DFT results

Q: What does PBE give for Al1 In1 N1 Sb1 (11$\bar{2}$0) (space group No. 156) (d$_{slab}$ = 9.7 Å)?
A: The work function is 4.3 eV.

Q: What does PBE give for beta-FeB (001) (space group No. 62) (d$_{slab}$ = 8.0 Å)?
A: The work function is 4.7 eV.
Measurements on FeB (Pnma) find a work function of 3.6 eV.

Task: estimate the PBE result for a (10$\bar{1}$0) slab of O1 Ti2 (thickness ≈ 10 Å, Co substituted for the outermost Ti).
Answer: work function 3.8 eV

Task: estimate the rev-vdW-DF2 result for Hf1 N1 (11$\bar{2}$0) (space group No. 186) (d$_{slab}$ = 8.6 Å).
Answer: work function 3.7 eV
When Hf1 N1 (Fm-3m) is measured, the work function is 3.7 eV.

Task: estimate the r²SCAN+rVV10 result for Pt1 Ru1 (11$\bar{2}$0) (space group No. 187) (d$_{slab}$ = 5.5 Å).
Answer: work function 5.0 eV

Task: estimate the PBE result for trigonal Te (0001) (space group No. 152) (d$_{slab}$ = 9.9 Å).
Answer: work function 4.5 eV
In the lab, Te (P3121) shows a work function of 4.95 eV.

Q: What does r2SCAN give for the (110) surface of B2 ScRh (space group Pm-3m) (6.8 Å film) (remark: doubtful)?
A: The work function is 4.1 eV.

Task: estimate the PBEsol result for Al1 As1 Pt2 Ti2 (100) (space group No. 31) (d$_{slab}$ = 7.7 Å).
Answer: work function 4.4 eV

Task: estimate the PBE result for In (001) (space group No. 225) (d$_{slab}$ = 16.8 Å).
Answer: work function 3.8 eV
In experiments on In (tetragonal, I4/mmm), the work function is 4.12 eV.

Task: estimate the PBE+D3 result for Ca1 N2 (100) (space group No. 139) (d$_{slab}$ = 7.2 Å).
Answer: work function 2.5 eV

Task: estimate the LDA result for Al1 Th2 (101) (space group No. 140) (d$_{slab}$ = 13.5 Å).
Answer: work function 3.5 eV

Task: estimate the PBE result for the (001) surface of α-Sr2CrO4 (space group I4/mmm) (18.8 Å film).
Answer: work function 2.2 eV

Q: What does r2SCAN give for a (0001) film of TaCo3 (about 10 Å thick, with Al for the outermost Co) (remark: doubtful)?
A: The work function is 4.1 eV.

Task: estimate the PBE result for the (010) surface of CsRb (space group P21/m) (12.6 Å film).
Answer: work function 0.6 eV

Q: What does PBE+U give for the (100) surface of GdPd2P2 (space group I4/mmm) (8.2 Å film)?
A: The work function is 4.0 eV.

Task: estimate the WC result for As2 Ca1 Co1 Ni1 (100) (space group No. 119) (d$_{slab}$ = 4.0 Å).
Answer: work function 4.5 eV

Task: estimate the PBEsol result for As2 Ca1 Pd2 (100) (space group No. 139) (d$_{slab}$ = 8.6 Å).
Answer: work function 4.2 eV

Q: What does PW91 give for a (110) slab of Ca (thickness ≈ 10 Å, Sr substituted for the outermost Ca)?
A: The work function is 2.6 eV.

Task: estimate the LDA result for the (0001) surface of TiGe (space group P63/mmc) (12.7 Å film).
Answer: work function 4.6 eV

Task: estimate the PBEsol result for Heusler ZrCu$_2$Al (110) (space group No. 225) (d$_{slab}$ = 6.6 Å).
Answer: work function 4.4 eV

Task: estimate the vdW-DF-cx result for Al1 C2 Nb4 Ti1 (11$\bar{2}$0) (space group No. 187) (d$_{slab}$ = 7.7 Å).
Answer: work function 3.2 eV

Task: estimate the PBEsol result for a (11$\bar{2}$0) slab of As1 Ni1 (film thickness ~7 Å).
Answer: work function 5.0 eV

Q: What does WC give for a (100) slab of P1 Sn1 (thickness ≈ 12 Å, In substituted for the outermost Sn)?
A: The work function is 4.5 eV.

Q: What does PBE give for a (100) film of MnFeB2 (about 7 Å thick (on the ordered crystal's own axes), with V for the outermost Fe)?
A: The work function is 4.3 eV.